Relaxed structures from a DFT study of interstitial Pd in BAs (F-43m)

They can include metastable forms and reference structures, such as a clean host or a free molecule. Learned potentials proposed many of the starting structures, and made any amorphous part.

A periodic cell (As27B27Pd, charge +2), relaxed in r2SCAN with forces of up to 0.22 eV/Å left:
55
Lattice="-7.1767 0 7.1767 0 7.1767 7.1767 -7.1767 7.1767 0" pbc="T T T"
B -2.37 2.365 0.018
B -4.809 4.806 0.04
B -2.357 0.04 2.327
B -0.05 2.346 2.319
B -4.786 2.401 2.404
B -7.158 4.803 2.386
B -2.401 4.786 2.403
B -4.806 7.155 2.382
As -3.595 3.595 3.6
As -5.984 5.983 3.603
As -8.373 8.373 3.614
B -4.8 0.047 4.808
B -7.172 2.395 4.799
B -2.401 2.401 4.789
B -4.789 4.788 4.791
B -0.049 4.799 4.807
B -9.425 4.887 4.794
B -7.177 7.18 4.787
B -2.4 7.171 4.798
B -4.898 9.421 4.763
As -5.984 3.597 5.988
As -3.6 5.984 5.989
As -10.767 8.391 5.999
As -8.393 10.767 6
As -8.335 6.02 6.067
As -6.009 8.35 6.063
B -4.804 2.383 7.155
B -7.167 4.777 7.196
B -2.389 4.803 7.158
B -9.584 7.196 7.2
B -4.779 7.168 7.195
B -7.196 9.585 7.2
As -10.76 10.752 8.287
As -8.383 3.599 8.381
As -10.769 5.991 8.399
As -5.996 6.003 8.405
As -13.157 8.357 8.358
As -8.384 8.385 8.408
As -3.596 8.385 8.383
As -5.991 10.768 8.399
As -8.363 13.152 8.362
B -4.812 4.763 9.415
B -7.189 7.189 9.594
B -9.587 9.585 9.58
As -8.393 5.989 10.781
As -10.786 8.299 10.761
As -5.988 8.392 10.781
As -13.383 10.678 10.807
As -8.301 10.782 10.767
As -10.667 13.384 10.831
Pd -11.062 11.066 11.044
As -13.147 13.145 13.148
As -8.374 8.37 13.154
As -10.752 10.784 13.365
B -7.171 7.165 14.333

A periodic cell (As27B27Pd, charge +2, net moment 2 μB), relaxed in r2SCAN with forces of up to 0.17 eV/Å left:
55
Lattice="-7.1767 0 7.1767 0 7.1767 7.1767 -7.1767 7.1767 0" pbc="T T T"
B -2.372 2.375 0.025
B -4.819 4.818 0.027
B -7.185 7.184 0.024
B -2.383 0.046 2.379
B -4.792 2.409 2.404
B -0.032 2.379 2.382
B -7.168 4.813 2.386
B -2.405 4.786 2.405
B -4.81 7.154 2.388
As -3.6 3.598 3.602
As -5.991 5.984 3.608
As -8.385 8.388 3.609
B -4.82 0.048 4.824
B -7.164 2.38 4.823
B -2.407 2.409 4.798
B -4.793 4.787 4.797
B -0.036 4.817 4.827
B -9.495 4.885 4.823
B -2.377 7.148 4.822
B -7.189 7.184 4.785
B -4.857 9.472 4.836
As -5.987 3.6 5.998
As -8.355 6.015 6.021
As -3.603 5.981 5.997
As -10.773 8.393 6
As -6.026 8.355 6.018
As -8.39 10.772 6.001
B -4.815 2.385 7.179
B -7.186 4.788 7.186
B -2.387 4.812 7.179
B -9.586 7.187 7.186
B -4.79 7.188 7.181
B -7.19 9.584 7.187
As -10.775 10.772 8.29
As -8.381 3.602 8.384
As -10.77 5.984 8.386
As -6.012 6.017 8.362
As -13.165 8.376 8.39
As -8.367 8.361 8.368
As -3.605 8.389 8.382
As -5.994 10.77 8.386
As -8.384 13.17 8.389
B -4.856 4.873 9.521
B -9.53 9.514 9.539
B -7.188 7.187 9.588
As -8.382 5.983 10.774
As -10.759 8.245 10.778
As -5.992 8.39 10.773
As -13.3 10.793 10.774
Pd -10.815 10.808 10.837
As -8.269 10.754 10.774
As -10.788 13.319 10.775
As -8.373 8.367 13.174
As -13.174 13.177 13.175
As -10.779 10.768 13.303

A periodic cell (As27B27Pd, charge +4), relaxed in r2SCAN with forces of up to 0.24 eV/Å left:
55
Lattice="-7.1767 0 7.1767 0 7.1767 7.1767 -7.1767 7.1767 0" pbc="T T T"
B -0.013 0.008 0.006
B -2.374 2.367 0.025
B -4.828 4.824 0.028
B -2.384 0.04 2.374
B -4.793 2.408 2.395
B -0.035 2.361 2.369
B -7.171 4.813 2.37
B -2.403 4.79 2.404
B -4.823 7.141 2.35
As -3.6 3.598 3.609
As -5.989 5.976 3.607
As -8.396 8.386 3.61
B -5.054 9.258 4.559
B -4.807 0.041 4.81
B -7.165 2.387 4.808
B -2.406 2.41 4.784
B -4.794 4.785 4.782
B -0.044 4.82 4.83
B -9.48 4.9 4.813
B -2.378 7.144 4.821
B -7.19 7.181 4.758
As -5.977 3.604 6.011
As -8.321 6.049 6.035
As -3.602 5.976 6.003
As -10.766 8.401 6.011
As -6.028 8.358 6.032
As -8.398 10.778 6.008
B -4.811 2.385 7.176
B -7.166 4.796 7.184
B -2.398 4.801 7.179
B -9.575 7.202 7.182
B -4.77 7.187 7.168
B -7.193 9.605 7.174
As -10.772 10.779 8.336
As -8.375 3.619 8.394
As -10.758 5.988 8.391
As -5.995 6.021 8.375
As -13.168 8.373 8.381
As -8.364 8.38 8.386
As -3.61 8.388 8.392
As -5.992 10.769 8.396
As -8.385 13.173 8.389
B -4.802 4.848 9.532
B -9.548 9.565 9.543
B -7.181 7.189 9.582
As -10.731 8.198 10.739
As -13.342 10.849 10.733
As -8.381 5.987 10.784
As -5.987 8.393 10.785
As -8.284 10.77 10.794
As -10.777 13.287 10.789
Pd -10.925 10.691 11.072
As -8.373 8.376 13.176
As -13.169 13.183 13.178
As -10.594 10.965 13.404

A periodic cell (As27B27Pd, charge +4, net moment 2 μB), relaxed in r2SCAN with forces of up to 0.17 eV/Å left:
55
Lattice="-7.1767 0 7.1767 0 7.1767 7.1767 -7.1767 7.1767 0" pbc="T T T"
B -0.057 2.345 2.324
B -4.863 7.135 2.328
B -2.412 4.788 2.385
As -3.612 3.586 3.597
As -6.01 5.973 3.597
As -8.397 8.373 3.597
B -5.06 9.313 4.592
B -4.822 0.023 4.802
B -2.415 2.399 4.768
B -4.803 4.779 4.768
B -0.046 4.801 4.806
B -9.48 4.896 4.827
B -2.399 7.146 4.804
B -7.196 7.18 4.755
As -5.997 3.594 5.987
As -8.332 6.049 6.041
As -3.614 5.967 5.984
As -10.78 8.382 5.986
As -6.018 8.354 6.038
As -8.404 10.764 5.985
B -4.819 2.379 7.145
B -7.178 4.786 7.173
B -2.403 4.793 7.15
B -9.592 7.201 7.177
B -4.782 7.166 7.169
B -0.028 7.17 7.153
B -2.388 9.531 7.195
B -7.206 9.593 7.167
B -4.842 11.988 7.195
As -13.19 8.361 8.342
As -10.791 10.765 8.29
As -8.386 3.611 8.378
As -10.771 5.987 8.378
As -6.006 6.005 8.371
As -8.367 8.373 8.371
As -3.619 8.375 8.386
As -6.002 10.756 8.383
As -8.395 13.159 8.359
B -4.814 4.81 9.501
B -2.387 7.192 9.528
B -9.583 9.546 9.498
B -7.191 11.978 9.525
B -7.193 7.182 9.572
B -4.805 9.571 9.562
As -10.761 8.207 10.721
As -13.333 10.79 10.731
As -8.395 5.979 10.772
As -6.001 8.375 10.776
As -8.288 10.78 10.797
As -10.781 13.267 10.78
Pd -10.855 10.683 11.055
B -7.178 9.548 11.981
As -8.394 8.367 13.156
As -13.18 13.162 13.156
As -10.627 10.924 13.402

A periodic cell (As27B27Pd), relaxed in r2SCAN with forces of up to 0.11 eV/Å left:
55
Lattice="-7.1767 0 7.1767 0 7.1767 7.1767 -7.1767 7.1767 0" pbc="T T T"
B -2.389 2.39 0.048
B -4.808 4.806 0.046
B -7.185 7.188 0.036
B -2.394 0.033 2.406
B -4.795 2.403 2.416
B -0.028 2.397 2.406
B -7.17 4.801 2.405
B -2.403 4.794 2.416
B -4.803 7.165 2.406
As -3.599 3.599 3.603
As -5.993 5.99 3.603
As -8.382 8.384 3.602
B -4.816 0.037 4.826
B -7.163 2.383 4.826
B -2.404 2.404 4.804
B -4.794 4.793 4.804
B -0.036 4.816 4.828
B -7.19 7.185 4.801
B -2.38 7.158 4.828
B -9.552 4.83 4.867
B -4.826 9.534 4.88
As -5.992 3.599 5.994
As -8.379 5.998 5.996
As -3.599 5.991 5.995
As -10.777 8.383 5.994
As -6.004 8.371 6
As -8.383 10.776 5.995
B -4.81 2.39 7.169
B -7.197 4.796 7.188
B -2.386 4.811 7.168
B -9.58 7.181 7.189
B -4.798 7.193 7.189
B -7.182 9.578 7.19
As -10.774 10.778 8.25
As -6.021 6.019 8.349
As -8.381 3.6 8.388
As -10.774 5.991 8.387
As -13.161 8.389 8.396
As -8.36 8.358 8.352
As -3.602 8.382 8.387
As -5.994 10.773 8.387
As -8.388 13.164 8.395
B -4.882 4.894 9.53
B -9.493 9.491 9.54
B -7.189 7.188 9.581
Pd -10.801 10.765 10.661
As -8.381 5.992 10.78
As -10.751 8.265 10.78
As -5.994 8.382 10.779
As -13.282 10.803 10.779
As -8.277 10.751 10.777
As -10.799 13.281 10.775
As -8.381 8.382 13.181
As -13.168 13.169 13.18
As -10.776 10.772 13.275

A periodic cell (As27B27Pd, charge +1, net moment 1 μB), relaxed in r2SCAN with forces of up to 0.18 eV/Å left:
55
Lattice="-7.1767 0 7.1767 0 7.1767 7.1767 -7.1767 7.1767 0" pbc="T T T"
B -2.365 2.363 0.037
B -4.805 4.801 0.037
B -2.361 0.039 2.354
B -4.787 2.4 2.405
B -0.042 2.356 2.351
B -7.161 4.801 2.39
B -2.401 4.786 2.404
B -4.804 7.157 2.388
As -3.595 3.594 3.599
As -5.988 5.987 3.602
As -8.374 8.373 3.604
B -4.802 0.038 4.805
B -7.167 2.391 4.804
B -2.4 2.399 4.79
B -4.791 4.789 4.793
B -0.037 4.799 4.804
B -9.443 4.859 4.836
B -7.182 7.183 4.796
B -2.392 7.164 4.803
B -4.861 9.439 4.824
As -5.988 3.6 5.99
As -8.35 6.02 6.041
As -3.602 5.987 5.99
As -10.771 8.387 5.991
As -6.017 8.356 6.04
As -8.388 10.769 5.992
B -4.802 2.387 7.161
B -7.179 4.79 7.193
B -2.389 4.801 7.162
B -9.585 7.195 7.2
B -4.791 7.18 7.193
B -7.197 9.585 7.201
As -10.775 10.772 8.291
As -8.378 3.595 8.381
As -10.772 5.988 8.391
As -6.01 6.012 8.38
As -13.158 8.365 8.366
As -8.39 8.388 8.398
As -3.594 8.378 8.383
As -5.991 10.771 8.391
As -8.368 13.155 8.367
B -4.833 4.818 9.453
B -7.195 7.194 9.588
B -9.584 9.58 9.58
As -8.388 5.988 10.777
As -10.783 8.292 10.774
As -5.99 8.388 10.777
As -13.342 10.732 10.767
As -8.296 10.78 10.775
As -10.731 13.344 10.776
Pd -10.982 10.984 10.991
As -8.373 8.37 13.16
As -13.149 13.147 13.15
As -10.749 10.76 13.347
B -14.347 14.344 14.345

A periodic cell (As27B27Pd, charge +3, net moment 1 μB), relaxed in r2SCAN with forces of up to 0.19 eV/Å left:
55
Lattice="-7.1767 0 7.1767 0 7.1767 7.1767 -7.1767 7.1767 0" pbc="T T T"
B -2.376 2.37 0.025
B -4.826 4.821 0.029
B -0.05 2.358 2.349
B -4.827 7.14 2.346
B -2.382 0.038 2.372
B -4.793 2.408 2.404
B -7.166 4.815 2.374
B -2.405 4.791 2.405
As -3.598 3.599 3.605
As -5.987 5.982 3.605
As -8.391 8.386 3.608
B -5.051 9.29 4.59
B -4.806 0.037 4.808
B -7.166 2.392 4.808
B -2.405 2.409 4.789
B -4.791 4.789 4.788
B -0.042 4.809 4.819
B -9.469 4.906 4.808
B -7.183 7.189 4.766
B -2.388 7.152 4.814
As -5.98 3.604 5.999
As -8.321 6.05 6.043
As -3.602 5.978 6
As -10.769 8.396 5.999
As -8.396 10.776 6.003
As -6.015 8.365 6.052
B -4.805 2.392 7.171
B -7.168 4.794 7.188
B -2.394 4.805 7.177
B -9.579 7.203 7.186
B -4.774 7.181 7.184
B -0.014 7.182 7.173
B -7.197 9.602 7.188
As -10.775 10.776 8.326
As -8.374 3.617 8.391
As -10.76 5.995 8.39
As -5.991 6.012 8.387
As -13.171 8.373 8.365
As -8.37 8.384 8.392
As -3.604 8.39 8.395
As -5.989 10.771 8.397
As -8.382 13.17 8.38
B -4.803 4.825 9.535
B -9.559 9.572 9.546
B -7.184 7.19 9.585
As -10.76 8.215 10.742
As -13.336 10.799 10.739
As -8.383 5.989 10.781
As -5.989 8.39 10.782
As -8.281 10.778 10.783
As -10.768 13.287 10.782
Pd -10.899 10.71 11.095
As -8.378 8.379 13.164
As -13.167 13.173 13.165
As -10.61 10.944 13.409

A periodic cell (As27B27Pd, charge +1, net moment 1 μB), relaxed in r2SCAN with forces of up to 0.14 eV/Å left:
55
Lattice="-7.1767 0 7.1767 0 7.1767 7.1767 -7.1767 7.1767 0" pbc="T T T"
B -0.011 0.011 0.014
B -2.385 2.386 0.045
B -4.815 4.811 0.044
B -2.383 0.033 2.387
B -4.796 2.404 2.412
B -0.03 2.381 2.388
B -7.169 4.816 2.389
B -2.404 4.793 2.412
B -4.815 7.165 2.389
As -3.6 3.598 3.601
As -5.994 5.992 3.607
As -8.382 8.381 3.607
B -4.814 0.029 4.81
B -7.173 2.386 4.811
B -2.404 2.404 4.794
B -4.795 4.793 4.795
B -0.026 4.812 4.81
B -7.189 7.186 4.8
B -2.385 7.168 4.811
B -9.519 4.86 4.876
B -4.859 9.511 4.881
As -5.995 3.601 5.988
As -8.36 6.013 6.03
As -3.603 5.993 5.988
As -10.773 8.38 5.987
As -6.018 8.357 6.032
As -8.38 10.772 5.988
B -4.812 2.386 7.152
B -7.186 4.791 7.193
B -2.384 4.812 7.151
B -9.585 7.187 7.193
B -4.792 7.185 7.193
B -7.191 9.582 7.194
As -10.775 10.776 8.25
As -8.379 3.601 8.394
As -10.775 5.993 8.394
As -6.007 6.006 8.377
As -13.165 8.384 8.379
As -8.371 8.367 8.377
As -3.602 8.38 8.393
As -5.998 10.773 8.394
As -8.385 13.167 8.378
B -4.829 4.837 9.492
B -9.543 9.543 9.497
B -7.188 7.187 9.585
As -8.383 5.99 10.779
As -10.786 8.268 10.787
As -5.994 8.384 10.779
As -13.281 10.763 10.786
Pd -10.786 10.775 10.798
As -8.275 10.784 10.783
As -10.765 13.284 10.785
As -8.387 8.384 13.174
As -13.166 13.167 13.174
As -10.777 10.775 13.307

A periodic cell (As27B27Pd, charge +1, net moment 1 μB), relaxed in r2SCAN with forces of up to 0.29 eV/Å left:
55
Lattice="-7.1767 0 7.1767 0 7.1767 7.1767 -7.1767 7.1767 0" pbc="T T T"
Pd -5.651 5.923 1.033
B -2.343 4.718 2.394
B -7.173 9.556 2.393
As -3.577 3.552 3.569
As -8.352 8.341 3.574
As -5.947 5.959 3.668
B -0.02 4.713 4.709
B -4.744 4.743 4.788
B -7.163 7.157 4.787
B -9.562 9.526 4.767
As -5.95 3.553 5.962
As -8.337 5.946 5.96
As -3.557 5.948 5.965
As -10.756 8.327 5.961
As -5.948 8.336 5.959
As -8.36 10.723 5.95
B -4.867 11.707 6.933
B -9.516 7.156 7.13
B -7.183 9.495 7.126
B -9.55 11.92 7.149
B -7.145 4.75 7.161
B -4.756 7.14 7.161
B -11.921 9.553 7.155
As -5.95 5.944 8.349
As -3.55 8.33 8.345
As -5.972 10.593 8.343
As -10.732 10.736 8.349
As -8.405 13.127 8.348
As -8.34 3.554 8.353
As -8.347 8.342 8.355
As -13.14 8.444 8.361
As -10.542 6.044 8.466
B -7.148 7.136 9.543
B -9.533 9.548 9.548
B -11.933 11.926 9.545
B -4.741 9.505 9.55
B -7.171 11.915 9.577
B -9.546 14.329 9.556
B -11.894 7.238 9.668
As -8.348 5.948 10.742
As -5.95 8.334 10.736
As -13.129 10.727 10.736
As -10.727 13.119 10.727
As -10.706 8.388 10.791
As -8.341 10.732 10.753
B -9.536 7.143 11.947
B -11.935 9.539 11.944
B -7.137 9.537 11.937
B -9.528 11.94 11.932
B -11.919 14.316 11.9
As -13.165 13.109 12.96
As -8.346 8.352 13.124
As -10.688 10.706 13.108
B -7.197 7.175 14.307
B -9.529 9.528 14.336

A periodic cell (As27B27Pd), relaxed in r2SCAN with forces of up to 0.13 eV/Å left:
55
Lattice="-7.1767 0 7.1767 0 7.1767 7.1767 -7.1767 7.1767 0" pbc="T T T"
B -7.164 4.784 2.38
B -9.538 7.176 2.389
Pd -3.727 5.782 3.366
As -3.513 3.425 3.587
As -6.089 6.02 3.587
As -8.339 8.372 3.582
B -7.156 2.385 4.773
B -9.538 4.786 4.776
B -11.928 7.176 4.776
B -7.175 7.208 4.807
B -9.503 9.531 4.813
B -4.793 4.742 4.905
As -5.972 3.568 5.983
As -8.338 5.984 5.965
As -10.731 8.373 5.969
As -5.944 8.379 5.974
As -8.335 10.766 5.978
As -3.562 5.972 6.059
B -9.505 7.208 7.131
B -9.541 2.385 7.163
B -7.143 4.782 7.165
B -14.331 7.174 7.162
B -4.76 7.187 7.191
B -11.934 9.571 7.164
B -7.128 9.582 7.186
B -9.525 11.952 7.192
As -10.716 6.005 8.19
As -8.316 3.563 8.327
As -13.15 8.396 8.329
As -5.95 5.98 8.36
As -8.335 8.379 8.364
As -3.56 8.369 8.36
As -10.738 10.765 8.359
As -5.929 10.781 8.375
As -8.344 13.156 8.36
B -9.405 4.706 9.524
B -11.99 7.294 9.512
B -7.126 7.185 9.556
B -4.755 9.541 9.56
B -14.323 9.565 9.553
B -9.527 9.591 9.554
B -11.93 11.962 9.563
As -8.248 5.965 10.746
As -10.745 8.458 10.739
As -13.129 10.763 10.749
As -8.341 10.768 10.748
As -5.953 8.372 10.752
As -10.735 13.157 10.753
B -9.531 7.184 11.97
B -11.938 9.588 11.962
B -14.3 11.949 11.968
As -8.35 8.367 13.141
As -10.737 10.763 13.14
As -13.129 13.156 13.14
B -11.936 11.959 14.312

A periodic cell (As27B27Pd, charge +2), relaxed in r2SCAN with forces of up to 0.12 eV/Å left:
55
Lattice="-7.1767 0 7.1767 0 7.1767 7.1767 -7.1767 7.1767 0" pbc="T T T"
B -0.037 0.021 0.035
B -2.404 2.388 0.035
B -2.402 0.025 2.398
B -4.797 2.392 2.427
B -7.213 4.808 2.428
B -2.382 4.776 2.448
B -4.824 7.223 2.439
As -3.616 3.594 3.629
As -6.009 5.985 3.625
As -8.383 8.401 3.587
B -7.141 7.245 4.746
B -4.803 0.02 4.79
B -7.197 2.405 4.821
B -2.374 2.455 4.759
B -4.798 4.805 4.816
B -0.04 4.788 4.787
B -2.415 7.191 4.817
B -4.822 9.563 4.775
As -5.995 3.605 6.011
As -8.224 6.025 5.978
As -3.605 5.998 6.012
As -5.994 8.393 6.014
As -10.764 8.527 5.972
As -8.391 10.787 6.009
Pd -10.636 5.983 6.396
B -9.346 7.455 7.035
B -4.802 2.431 7.212
B -7.166 4.799 7.216
B -2.412 4.803 7.201
B -4.801 7.192 7.202
B -7.199 9.584 7.187
B -4.941 11.859 7.207
As -8.395 3.609 8.386
As -5.986 5.998 8.407
As -13.171 8.386 8.384
As -3.608 8.383 8.399
As -10.781 10.791 8.403
As -8.395 13.171 8.399
As -8.377 8.403 8.473
As -6.055 10.729 8.466
As -10.92 5.855 8.665
B -7.189 2.416 9.571
B -4.808 4.793 9.585
B -7.182 7.176 9.609
B -9.604 9.597 9.605
As -10.776 13.182 10.73
As -8.395 5.998 10.808
As -10.785 8.384 10.805
As -6.004 8.384 10.808
As -13.178 10.783 10.78
As -8.396 10.768 10.806
B -9.575 11.973 11.933
As -8.392 8.385 13.189
As -10.808 10.659 13.188
As -13.272 13.164 13.181

A periodic cell (As27B27Pd, charge +1, net moment 1 μB), relaxed in r2SCAN with forces of up to 0.22 eV/Å left:
55
Lattice="-7.1767 0 7.1767 0 7.1767 7.1767 -7.1767 7.1767 0" pbc="T T T"
B -2.383 0.052 2.381
B -4.748 2.408 2.384
B -7.057 4.884 2.431
As -3.569 3.619 3.567
As -5.933 6.038 3.615
As -8.349 8.406 3.566
B -2.382 2.411 4.737
B -4.754 0.026 4.757
B -7.13 2.397 4.794
B -9.563 4.827 4.79
B -4.758 4.811 4.77
B -7.164 7.215 4.774
As -8.35 10.802 5.853
As -5.955 3.619 5.965
As -8.35 6.011 5.969
As -3.588 6.029 5.958
As -10.737 8.398 5.951
As -5.963 8.402 5.969
B -7.127 0.057 7.126
B -4.788 2.393 7.124
B -11.915 4.832 7.142
B -2.399 4.867 7.06
B -9.563 7.182 7.142
B -7.135 9.591 7.127
B -9.546 2.424 7.163
B -7.157 4.81 7.163
B -4.772 7.213 7.162
As -8.352 3.618 8.356
As -10.744 6.012 8.36
As -5.963 6.01 8.356
As -8.36 8.298 8.36
As -13.131 8.399 8.362
As -3.57 8.405 8.355
As -10.883 10.77 8.359
As -5.861 10.808 8.356
As -8.332 13.323 8.351
Pd -8.458 10.868 8.475
B -7.155 2.424 9.547
B -9.547 4.812 9.549
B -4.782 4.828 9.561
B -11.94 7.205 9.554
B -7.141 7.185 9.563
B -9.619 9.485 9.621
As -8.356 6.009 10.744
As -5.957 8.398 10.745
As -13.136 10.794 10.744
As -10.734 13.18 10.74
As -10.776 8.372 10.798
As -8.345 10.784 10.9
B -7.137 4.83 11.912
B -9.545 7.201 11.949
B -11.951 9.605 11.953
As -8.353 8.401 13.144
As -10.746 10.793 13.145
As -13.128 13.186 13.127

A periodic cell (As27B27Pd), relaxed in r2SCAN with forces of up to 0.17 eV/Å left:
55
Lattice="-7.1767 0 7.1767 0 7.1767 7.1767 -7.1767 7.1767 0" pbc="T T T"
Pd -6.174 5.823 1.022
B -2.442 0.03 2.428
B -4.762 2.348 2.431
B -0.031 2.407 2.407
B -2.387 4.764 2.406
B -4.797 7.17 2.407
B -7.223 4.716 2.52
As -3.595 3.585 3.596
As -8.386 8.372 3.594
As -6.005 5.96 3.68
B -4.769 0.023 4.755
B -4.788 4.767 4.811
B -0.02 4.776 4.755
B -7.205 7.181 4.81
B -2.421 7.17 4.769
B -9.568 9.576 4.804
B -4.805 9.551 4.772
As -6.002 3.58 5.974
As -8.392 5.97 5.976
As -3.606 5.976 5.972
As -10.774 8.374 5.981
As -5.999 8.366 5.976
As -8.37 10.777 5.99
B -4.791 2.409 7.169
B -7.192 4.779 7.179
B -2.433 4.777 7.169
B -9.567 7.178 7.17
B -4.801 7.171 7.181
B -7.199 9.539 7.174
B -2.412 9.562 7.167
As -8.391 3.58 8.361
As -10.696 5.954 8.357
As -5.997 5.976 8.367
As -8.39 8.363 8.366
As -3.602 8.368 8.371
As -13.19 8.462 8.353
As -5.96 10.607 8.381
As -10.782 10.762 8.366
As -8.543 13.2 8.37
B -4.801 4.784 9.57
B -7.19 7.171 9.569
B -9.599 9.55 9.561
As -10.796 8.357 10.747
As -8.388 5.974 10.754
As -5.993 8.366 10.763
As -8.421 10.733 10.774
As -13.177 10.76 10.754
As -10.779 13.155 10.761
B -7.2 9.565 11.955
B -9.587 11.952 11.959
As -13.155 13.171 13.002
As -8.419 8.39 13.114
As -10.763 10.732 13.117
B -7.267 7.29 14.306
B -11.874 11.886 14.31

A periodic cell (As27B27Pd, charge +2), relaxed in r2SCAN with forces of up to 0.29 eV/Å left:
55
Lattice="-7.1767 0 7.1767 0 7.1767 7.1767 -7.1767 7.1767 0" pbc="T T T"
B -2.372 2.37 0.034
B -4.824 4.822 0.04
B -2.366 0.044 2.348
B -0.049 2.363 2.346
B -4.791 2.405 2.406
B -7.151 4.824 2.358
B -2.406 4.79 2.407
B -4.825 7.152 2.358
As -3.599 3.598 3.604
As -5.991 5.99 3.608
As -8.382 8.38 3.61
B -9.398 4.962 4.725
B -4.967 9.396 4.722
B -4.797 0.03 4.796
B -7.171 2.401 4.795
B -2.404 2.403 4.79
B -4.794 4.792 4.791
B -0.03 4.795 4.796
B -7.187 7.186 4.787
B -2.402 7.168 4.795
As -5.988 3.601 5.989
As -3.602 5.986 5.99
As -10.773 8.387 5.99
As -8.388 10.771 5.99
As -8.352 6.019 6.07
As -6.021 8.354 6.07
B -4.805 2.392 7.16
B -7.171 4.781 7.198
B -2.393 4.803 7.16
B -9.593 7.201 7.198
B -4.783 7.171 7.197
B -7.204 9.592 7.2
As -10.776 10.775 8.305
As -8.38 3.604 8.396
As -10.772 5.994 8.401
As -5.992 5.993 8.403
As -13.172 8.373 8.357
As -8.389 8.385 8.405
As -3.602 8.379 8.398
As -5.996 10.768 8.399
As -8.373 13.17 8.357
B -4.796 4.793 9.524
B -9.587 9.585 9.548
B -7.19 7.188 9.584
As -8.385 5.99 10.779
As -10.802 8.264 10.758
As -5.991 8.384 10.779
As -13.305 10.741 10.755
As -8.266 10.8 10.754
As -10.74 13.303 10.761
Pd -10.828 10.824 11.136
As -8.388 8.385 13.149
As -13.159 13.158 13.149
As -10.773 10.776 13.429
B -7.184 7.183 14.327

A periodic cell (As64B64Pd, charge +1, net moment 1 μB), relaxed in r2SCAN with forces of up to 0.15 eV/Å left:
129
Lattice="-9.5689 0 9.5689 0 9.5689 9.5689 -9.5689 9.5689 0" pbc="T T T"
B -4.74 4.746 0.038
B -7.186 7.192 0.033
As -3.588 3.586 3.582
As -5.979 5.977 3.582
As -8.371 8.367 3.582
As -10.763 10.759 3.578
B -4.736 0.053 4.727
B -0.046 4.745 4.728
B -2.387 2.392 4.773
B -4.783 4.784 4.775
B -11.926 7.187 4.756
B -7.175 7.174 4.777
B -9.567 9.566 4.774
B -7.189 11.929 4.759
As -5.977 3.587 5.97
As -8.369 5.977 5.974
As -3.588 5.977 5.971
As -10.755 8.373 5.972
As -5.979 8.367 5.973
As -13.142 10.774 5.969
As -8.379 10.751 5.972
As -10.777 13.14 5.969
B -7.183 0.045 7.177
B -4.779 2.396 7.165
B -11.931 4.769 7.179
B -7.174 4.783 7.167
B -2.393 4.782 7.164
B -9.565 7.174 7.168
B -4.783 7.174 7.167
B -0.039 7.191 7.178
B -14.215 7.251 7.201
B -11.947 9.579 7.167
B -7.176 9.564 7.167
B -9.581 11.946 7.168
B -4.772 11.931 7.18
B -7.25 14.217 7.218
As -8.37 3.586 8.364
As -10.756 5.977 8.371
As -5.979 5.976 8.362
As -13.125 8.401 8.404
As -8.371 8.367 8.364
As -3.588 8.367 8.364
As -15.546 10.778 8.374
As -10.767 10.758 8.371
As -5.981 10.751 8.371
As -8.412 13.109 8.405
As -13.159 13.157 8.364
As -10.777 15.543 8.373
B -7.172 2.393 9.56
B -9.568 4.781 9.559
B -4.784 4.785 9.559
B -11.949 7.177 9.572
B -7.175 7.173 9.557
B -2.391 7.175 9.559
B -14.355 9.581 9.573
B -9.565 9.565 9.562
B -4.783 9.566 9.558
B -7.175 11.948 9.573
B -11.962 11.965 9.56
B -9.577 14.357 9.571
As -8.378 5.976 10.748
As -5.981 8.373 10.748
As -15.55 13.147 10.749
As -13.148 15.547 10.749
As -10.765 3.582 10.755
As -13.143 5.974 10.773
As -15.548 8.381 10.774
As -10.766 8.37 10.759
As -17.934 10.756 10.75
As -13.156 10.767 10.763
As -8.374 10.761 10.763
As -3.587 10.759 10.754
As -5.977 13.14 10.771
As -10.77 13.154 10.764
As -8.381 15.545 10.772
As -10.757 17.933 10.75
B -9.567 2.38 11.941
B -7.187 4.767 11.92
B -9.579 7.175 11.942
B -4.766 7.188 11.918
B -7.173 9.578 11.943
B -2.381 9.566 11.94
B -4.778 11.962 11.949
B -11.96 4.78 11.951
B -14.351 7.175 11.956
B -16.743 9.568 11.956
B -11.962 9.569 11.957
B -14.354 11.961 11.955
B -9.567 11.964 11.957
B -11.961 14.354 11.954
B -7.172 14.352 11.955
B -9.566 16.744 11.954
As -15.553 15.551 13.05
As -10.78 5.972 13.135
As -8.405 8.396 13.121
As -15.551 10.753 13.143
As -5.975 10.776 13.134
As -17.941 13.141 13.136
As -13.156 13.15 13.149
As -10.755 15.546 13.142
As -13.145 17.937 13.137
As -13.158 8.369 13.152
As -10.767 10.766 13.152
As -8.37 13.157 13.152
B -7.213 7.232 14.207
B -11.962 7.174 14.343
B -14.354 9.567 14.347
B -9.576 9.578 14.349
B -11.961 11.961 14.347
B -7.172 11.964 14.342
B -14.345 14.342 14.333
B -9.566 14.354 14.346
As -10.779 8.38 15.54
As -13.15 10.754 15.543
As -8.38 10.778 15.54
As -15.559 13.056 15.545
As -10.757 13.148 15.543
As -18.122 15.509 15.53
As -13.059 15.554 15.543
As -15.518 18.121 15.521
Pd -15.769 15.76 15.765
B -11.964 9.568 16.737
B -9.568 11.963 16.735
As -10.759 10.757 17.927
As -13.148 13.144 17.93
As -17.928 17.929 17.921
As -15.536 15.52 18.115
B -9.559 9.56 19.119
B -11.953 11.951 19.126
